Calculated properties

crystal	space group	method	volume per atom [Å³ per atom]	experiment
Föppl-structure dilithium peroxide	-	PBE+D3(BJ)	8.1	volume 8.37 Å³/atom (diffraction)
AgBiCrMoO$_{8}$	I$\bar{4}$, No. 82	MACE-MPA-0 (machine-learned potential)	13.7	-
VReSi4	C2/m, #12	GGA-PBE	13.0	-
diantimony triselenide (Sb$_{2}$Se$_{3}$)	Pnma, No. 62	PET-MAD-S 1.6+D3(BJ) (machine-learned potential)	27.9	volume 27.09 Å³/atom (diffraction)